HSE06 run on Lu3Pd4 (space group R-3), Au-on-Pd substitution (site 2 of 3), 1 in 16 finished: density of states within about 0.4 eV of the Fermi level = 0.392 states/eV per atom
HSE06 run on Mg3PdAl3Ge2 (space group P-62m), (10-10) surface plane, 17.5 Å film (remark: doubtful: it includes the strain energy of another functional's geometry) finished: surface energy = 0.95 J/m²
PBEsol run on MgGaAlSe3Te (space group P1), neutral Ga-on-Te antisite, 35-atom cell finished: net spin moment of the cell = 1 μB, largest spin moment on one atom = 0.148 μB
r2SCAN run on HgSbTeI (space group Cm), Al-on-Hg substitution, 1 in 6 finished: lattice constant a = 12.17 Å, lattice constant b = 4.464 Å, lattice constant c = 5.338 Å, mean distance from the doped site to its 2 nearest neighbours = 2.631 Å, change in volume per atom = -1.090 %
HSE06 run on LaNiO6At (space group P312), neutral Ar in an interstitial position, 27-atom cell finished: computed widest gap near the Fermi level = 1.361 eV, computed gap between filled and empty levels = 1.361 eV
PBEsol run on Cr2MnZnF8 (space group C2/m) (remark: not the ground state) finished: computed band gap = 0.64 eV
TM run on B2PSb (space group R3m) (remark: doubtful: it includes the strain energy of another functional's geometry) finished: formation energy = 0.14 eV per atom
PBEsol run on K2TiO3 (space group Cmcm), Zr substituting for Ti, 1 in 6 finished: substitution energy = -0.02 eV
HSE06 run on Ba2PdAu6Si (space group R-3m) (remark: doubtful: it includes the strain energy of another functional's geometry) finished: formation energy = -0.53 eV per atom
r2SCAN run on Au5Ag4Zn4 (space group P-1), neutral Au-on-Ag antisite, 26-atom cell (remark: doubtful) finished: density of states within about 0.4 eV of the Fermi level = 0.296 states/eV per atom
WC run on Ba2AuSn3 (space group Fmmm), Sb-on-Sn substitution (site 1 of 2), 1 in 12 (remark: doubtful: it includes the strain energy of another functional's geometry) finished: substitution energy = -0.08 eV
HSE06 run on Mn2ZnC (space group P6_3/mmc), (10-10) surface plane, 7.3 Å film finished: computed band gap = 0.00 eV
TASK run on Pt10PbGeP2 (space group I4/mmm) finished: density of states within about 0.4 eV of the Fermi level = 0.361 states/eV per atom
GAM run on Pd2Si (space group P31m), Mg substituting for Pd (4-fold site), 1 in 18 (remark: doubtful: it includes the strain energy of another functional's geometry) finished: substitution energy = 1.62 eV
PBEsol run on ZrGe2 (space group P21/m) finished: bulk modulus = 120 GPa
PBEsol run on Lu2Si2O7 (space group P41212) finished: computed widest gap near the Fermi level = 5.060 eV, computed gap between filled and empty levels = 5.060 eV [lab value: Lu2Si2O7 (C2/m): optical gap 7.15 eV (10 K, exciton peak in synchrotron VUV luminescence excitation)]
HSE06 run on Pb3Cd4S5Se2 (space group P1) finished: computed widest gap near the Fermi level = 1.373 eV, computed gap between filled and empty levels = 1.373 eV
PBEsol run on CaZn2Sb2 (space group P-3m1), (10-11) surface, 6.8 Å film finished: ionization potential = 4.29 eV
HISS run on cubic La2O3 (space group Ia-3), Cd substituting for La (site 1 of 2), 1 in 16 finished: computed widest gap near the Fermi level = 4.543 eV, computed gap between filled and empty levels = 0.000 eV, net spin moment of the cell = 1 μB, largest spin moment on one atom = 0.165 μB [lab value: La2O3 (C-form, Ia-3): optical gap 5.6 eV (film, onset of strong absorption, UV absorption edge)]
BEEF-vdW run on Pd13In3 (space group Amm2), Ga-on-In substitution (next to 1 In and 11 Pd), 1 in 6 (remark: doubtful: it includes the strain energy of another functional's geometry) finished: substitution energy = -0.10 eV
N12-SX run on SrCaAg (space group I4mm), (110) surface plane, 10.7 Å film finished: work function = 2.52 eV
PBEsol run on YFe6Si6 (space group P6/mmm), (10-11) surface plane, 7.4 Å film finished: work function = 4.81 eV
r2SCAN run on LiVF6 (space group C2/m), neutral F vacancy (site 1 of 2), 32-atom cell finished: net spin moment of the cell = 1 μB, largest spin moment on one atom = 0.599 μB
HSE06 run on Ga4AlAsSb4 (space group Cm), (010) surface plane, 8.5 Å film finished: surface energy = 0.54 J/m²